Simulation summary

According to PBEsol, the (001) facet of C54 TiSi2 (8.5 Å film) has a γ_surf of 2.2 J m⁻².

According to r2SCAN, ZrHf2O6 (C222) has a volume of 25 Å^3/atom.

According to rev-vdW-DF2, TaNbTiVO8 (Cm, no. 8) has a net magnetization of 0.2 Bohr magnetons per atom.

At the PBE level, AlInPAs (I2_12_12_1, no. 24) shows an average distance from Al to its 4 nearest neighbors of 2.436 Å.

At the LDA level, a neutral S vacancy in Mg2SSe (I-4m2) (32-atom cell) shows a theoretical largest Eg near the Fermi energy of 1.398 eV and a theoretical gap between the highest occupied and lowest unoccupied levels of 1.398 eV.

According to PBE, the (11-20) facet of NiAl (R-3m, no. 166) (6.8 Å film) (remark: doubtful: it includes the strain energy of another functional's geometry) has a γ_surf of 1.7 J m⁻².

According to SevenNet-0+D3(BJ) (machine-learned potential), the (11-20) surface of B2AsSb (P3m1) (5.3 Å film) has a γ_surf of 1.2 J m⁻².

According to PBEsol, the (010) facet of TiSi (Cmmm, no. 65) (16.7 Å film) has a density of states within about 0.2 eV of the Fermi energy of 0.670 states/eV per atom.

At the LDA level, the (0001) facet of trigonal Te (P3_121, no. 152) (6.0 Å film) shows an E_vac − E_CBM of 5.1 eV. Experiment gives Te (P3121) an electron affinity of 4.6 eV.

According to PW91, IrNiSi2 (Pmc2_1, no. 26) (remark: doubtful: it includes the strain energy of another functional's geometry) has an E_f of -0.6 eV per atom.

According to PBEsol, As_Se in zincblende MgSe (F-43m, no. 216) (1 in 16) has an a-axis length of 5.945 Å, an average distance from the impurity site to the 4 nearest atoms of 2.602 Å and an atomic volume change ΔΩ/Ω0 of 0.463 %.

According to PET-MAD-S 1.6+D3(BJ) (machine-learned potential), Al4AsP3 (P-43m, no. 215) has a bulk modulus B0 of 79 GPa.

According to PBE0@PBE, AlCl3 (C2/m, no. 12) has a theoretical band gap of 7.4 eV.

At the PET-MAD-S 1.6 (machine-learned potential) level, ZrSiTe (P4/nmm, no. 129) (remark: doubtful: it relaxed to a cell whose proportions differ from the given one's by over 8%) shows a volume of 23 Å^3/atom. As measured, it has a volume of 21.66 Å³/atom (295 K, diffraction).

According to HSE06@PBE, the (001) facet of stishovite (SiO2) (P4_2/mnm, no. 136) (6.7 Å film) has an E_vac − E_CBM of 3.9 eV. As measured, SiO2 (amorphous) has an electron affinity of 0.9 eV (298 K).

At the PBE level, Co3Sn2S2 (R-3m, no. 166) shows an a-axis length of 5.386 Å and a lattice parameter c of 13.19 Å. Measurements on it find a = 5.371 Å (rhombohedral).